## AuAgBaS₂ (C2/m), Cu_{Au}, substitution level 1/6
HSE06 results
calculated widest gap near the Fermi level: 1.767 eV
calculated gap between filled and empty levels: 1.767 eV

## BSi₂As (I4̄2d)
r2SCAN results
lattice constant a: 5.084 Å
lattice constant c: 10.04 Å
density: 3.631 g/cm³
mean distance to the nearest neighbour: 2.117 Å
shortest distance between two atoms: 2.026 Å

## ScGeNbO₆ (P4₂nm), neutral v_{Ge}, 36 atoms per supercell
BEEF-vdW results
net spin moment of the cell: 2 μB
largest spin moment on one atom: 0.622 μB

## GaFe (R3̄m), Bi_{Ga} (site 1 of 3), substitution level 1/13
r2SCAN results
lattice constant a: 12.57 Å
lattice constant c: 7.797 Å
mean distance from the doped site to its 12 nearest neighbours: 2.664 Å
change in volume per atom: 2.840 %

## YSrF₅ (C2/c), Cl_{F} (2-fold site), substitution level 1/20
DD-r²SCANH results
calculated widest gap near the Fermi level: 10.91 eV
calculated gap between filled and empty levels: 10.91 eV

## MoV₁₁ (Immm)
r2SCAN results
density of states within about 0.4 eV of the Fermi level: 1.478 states/eV per atom

## BiSb₃Te₆ (C2), Br_{Te} (site 3 of 6), substitution level 1/18
PBEsol results
lattice constant a: 6.916 Å
lattice constant b: 23.81 Å
lattice constant c: 4.137 Å
mean distance from the doped site to its 6 nearest neighbours: 3.246 Å
change in volume per atom: -1.746 %

## MgS (Cm)
HSE06 results
volume: 22.6 Å³/atom
expt.: MgS (Fm-3m): volume 17.61 Å³/atom (diffraction)

## MgSr₂PoO₆ (C2/m), neutral v_{O} (3-fold site), 30 atoms per supercell
r2SCAN results
calculated widest gap near the Fermi level: 1.268 eV
calculated gap between filled and empty levels: 1.129 eV

## GeSb2Te4 (R-3m), P substituting for Te (next to 3 Ge and 3 Te), 1 in 16
PBEsol results
substitution energy: 0.83 eV

## bcc Fe (Im3̄m)
LDA results
volume: 10.4 Å³/atom
expt.: volume 11.70 Å³/atom (8 K, diffraction)

## Hf₂Mg₃ (R3̄m), (112̄0) surface plane, thickness t = 11.1 Å
PBEsol results
surface energy: 1.32 J/m2

## GaSi₂P (I4̄2d)
PET-OMat-S+D3(BJ) (machine-learned potential) results
shear modulus (Hill average): 54.53 GPa
Young's modulus (Hill average): 134.7 GPa
elastic constant C11: 139.1 GPa
elastic constant C12: 59.89 GPa
elastic constant C13: 58.04 GPa
elastic constant C33: 131.9 GPa

## BaWO4 (P21/m), S substituting for O (site 2 of 3), 1 in 16
r2SCAN results
lattice constant a: 4.496 Å
lattice constant b: 5.639 Å
lattice constant c: 7.687 Å
mean distance from the doped site to its nearest neighbour: 2.252 Å
change in volume per atom: 5.014 %

## Hf4ZrC2N3 (C2/m), (110) surface, 9.1 Å film
HSE06 results
calculated band gap: 0.00 eV

## Nb2CuAl3 (P63/mmc)
optB88-vdW results
density of states within about 0.4 eV of the Fermi level: 0.367 states/eV per atom
shear modulus (Hill average): 101.2 GPa
Young's modulus (Hill average): 247.1 GPa
elastic constant C11: 281.3 GPa
elastic constant C12: 67.09 GPa
elastic constant C13: 83.51 GPa

## CsClF₆ (R3̄), (112̄0) surface plane, thickness t = 7.9 Å
HSE06 results
calculated band gap: 4.93 eV

## Ga₃AuNi₄ (P4/mmm), neutral v_{Ga} (site 3 of 3), vs. pure elements, 32 atoms/cell
HSE06 results
remark: doubtful: it includes the strain energy of another functional's geometry
formation energy: 1.78 eV

## Sn₄Ge₅Si₇ (P3m1), neutral v_{Ge} (site 5 of 5), vs. pure elements, 48 atoms/cell
MACE-MPA-0 (machine-learned potential) results
formation energy: 0.63 eV

## AlGa₃As₄ (P3m1), (112̄0) surface plane, thickness t = 6.0 Å
r2SCAN results
electron affinity: 4.44 eV

## Al₄CuAg₂Ir (P3m1), neutral Ir_{Al} (next to 3 Ir), vs. pure elements, 32 atoms/cell
LDA results
remark: doubtful: it includes the strain energy of another functional's geometry
formation energy: 1.43 eV

## AlCrF₆ (P3̄1c), neutral v_{F}, 48 atoms per supercell
PBEsol results
net spin moment of the cell: 19 μB
largest spin moment on one atom: 3.072 μB

## CdHgZn2S4 (Pm)
r2SCAN results
calculated widest gap near the Fermi level: 1.224 eV
calculated gap between filled and empty levels: 1.224 eV

## ZnCd₄MgTe₆ (P3m1), Ga_{Cd} (site 3 of 4), substitution level 1/12
HSE06 results
calculated widest gap near the Fermi level: 1.264 eV
calculated gap between filled and empty levels: 0.000 eV

## Ta₂S₃ (P2₁/m), (110) surface plane, thickness t = 8.6 Å
PET-OMAD-S (machine-learned potential) results
remark: doubtful: the cell isn't fully relaxed
surface energy: 1.62 J/m2

## PdBaGe (P2₁3), (001) surface plane, thickness t = 6.7 Å
WC results
work function: 2.60 eV

## PdCo (P6̄m2), (112̄0) surface plane, thickness t = 6.6 Å
r²SCAN+rVV10 results
remark: doubtful: it includes the strain energy of another functional's geometry
surface energy: 2.15 J/m2

## Ruddlesden-Popper TiSr₂O₄ (I4/mmm), Ca_{Sr}, substitution level 1/10
HSE06 results
calculated widest gap near the Fermi level: 3.494 eV
calculated gap between filled and empty levels: 3.494 eV
expt.: undoped TiSr2O4 (Ruddlesden-Popper n=1 layered perovskite, tetragonal, I4/mmm): band gap 3.33 eV (powder, UV-Vis diffuse reflectance)

## V4Pd (Fmmm), (100) surface, 6.1 Å film
WC results
remark: doubtful: it includes the strain energy of another functional's geometry
surface energy: 2.68 J/m2

## Sn₂TiPb₃O₉ (P3m1), neutral v_{Pb} (site 1 of 3), vs. pure elements, 30 atoms/cell
SevenNet-l3i5 (machine-learned potential) results
formation energy: 3.92 eV

## TaAl7 (Fm-3m), Hg substituting for Al (next to 10 Al and 2 Ta), 1 in 56
r2SCAN results
lattice constant a: 8.014 Å
mean distance from the doped site to its 12 nearest neighbours: 2.886 Å
change in volume per atom: 0.518 %

## AlScY₂N₄ (I4̄), neutral Sc_{Y} (site 1 of 2), 40 atoms per supercell
r2SCAN results
mean outward shift of the defect site's first shell of neighbours: -0.132 Å
largest shift of a host atom: 0.139 Å